{"compound": "NaTlIn₂ICl₃", "space_group": "Pm, monoclinic", "method": "LDA", "calculated band gap [eV]": 1.61}
{"compound": "Zn₂CdPb₄STe₆", "space_group": "Cm, monoclinic", "method": "r2SCAN", "calculated band gap [eV]": 1.02}
{"compound": "La₂ZrN₂Se₂", "space_group": "I4/mmm, tetragonal", "method": "HSE06", "calculated band gap [eV]": 1.56}
{"compound": "BaCa2ScO4F", "space_group": "I4/mcm", "method": "HSE06", "calculated band gap [eV]": 5.70}
{"compound": "Nb₂NiBi", "space_group": "P2₁/m, monoclinic", "system": "+0.5% biaxial strain in the (010) plane", "method": "HSEsol+SOC", "calculated band gap [eV]": 0.00}
{"compound": "Sn₆SSe₂Te₃", "space_group": "C2/m, monoclinic", "system": "on the lattice of Ge6SSe2Te3", "method": "PBEsol", "calculated band gap [eV]": 0.00}
{"compound": "cubic perovskite potassium niobium oxide", "system": "at 8 GPa", "method": "PBEsol", "calculated band gap [eV]": 1.60}
{"compound": "Ba₂CaB₂Se₆", "space_group": "C2/m, monoclinic", "method": "PBEsol", "calculated band gap [eV]": 1.57}
{"compound": "V₄Nb₄Mo", "space_group": "I4/mmm, tetragonal", "method": "PBEsol+DMFT", "calculated band gap [eV]": 0.00}
{"compound": "zirconium(IV) sulfide", "space_group": "P6₃mc, hexagonal", "system": "+0.5% biaxial strain in the (0001) plane", "method": "DSH", "calculated band gap [eV]": 2.12, "experiment": "unstrained ZrS2 (P-3m1): band gap 1.82 eV"}
{"compound": "manganese iodide", "space_group": "C2/m, monoclinic", "system": "on the lattice of MnAt2", "method": "PBEsol+DMFT", "calculated band gap [eV]": 4.02, "experiment": "MnI2 (P-3m1): band gap 4.4 eV (film, 1 layer, scanning tunnelling microscopy and spectroscopy)"}
{"compound": "Ni3InSnS2", "space_group": "R-3m", "system": "+1.5% biaxial strain in the (0001) plane", "method": "HSE06", "calculated band gap [eV]": 0.00}
{"compound": "AgBC₄PN₃", "space_group": "R3m, rhombohedral", "system": "+2.4% uniaxial strain along [11-20]", "method": "PBE0-1/3", "calculated band gap [eV]": 6.45}
{"compound": "Sn₂PtTe₆", "space_group": "P-3m1, trigonal", "system": "-1.2% biaxial strain in the (10-10) plane", "method": "SOGGA", "calculated band gap [eV]": 0.00}
{"compound": "Bi₂Sb₂SeTe₅", "space_group": "Cm, monoclinic", "system": "+4.5% shear strain between [100] and [010]", "method": "HSE06@PBE", "calculated band gap [eV]": 0.46}
{"compound": "Sc₂TiO₃", "space_group": "P-3m1, trigonal", "system": "on the lattice of Sc2TiN3", "method": "PBEsol", "calculated band gap [eV]": 0.00}
{"compound": "TiRh₄Zn₂Ge", "space_group": "I4mm, tetragonal", "method": "HISS", "calculated band gap [eV]": 0.00}
{"compound": "C₄H₄TlI₃N₂", "space_group": "P-1, triclinic", "system": "+0.75% uniaxial strain along [010]", "method": "HSE06+D3(BJ)", "calculated band gap [eV]": 2.91}
{"compound": "Na₂AgCoCl₆", "space_group": "P-3m1, trigonal", "method": "PBEsol", "calculated band gap [eV]": 0.84}
{"compound": "rock-salt GaN", "space_group": "Fm-3m", "system": "-1.5% biaxial strain in the (110) plane", "method": "DD-RSH-CAM", "calculated band gap [eV]": 2.49, "experiment": "unstrained GaN (P63mc): band gap 3.42 eV (direct)"}
{"compound": "MnFe₆", "space_group": "C2/m, monoclinic", "system": "+3% uniaxial strain along [010]", "method": "HSE06", "remark": "not the ground state; doubtful: it relaxed to a cell whose proportions differ from the given one's by over 8%", "calculated band gap [eV]": 0.00}
{"compound": "WMo₃Se₃Te₅", "space_group": "P3m1, trigonal", "system": "+3% biaxial strain in the (0001) plane", "method": "HSE03", "calculated band gap [eV]": 0.00}
{"compound": "NbRhAu", "space_group": "I4mm", "method": "HSE06", "calculated band gap [eV]": 0.00}
{"compound": "CsKMnCl₄Br₂", "space_group": "I-4m2, tetragonal", "method": "TASK", "calculated band gap [eV]": 0.87}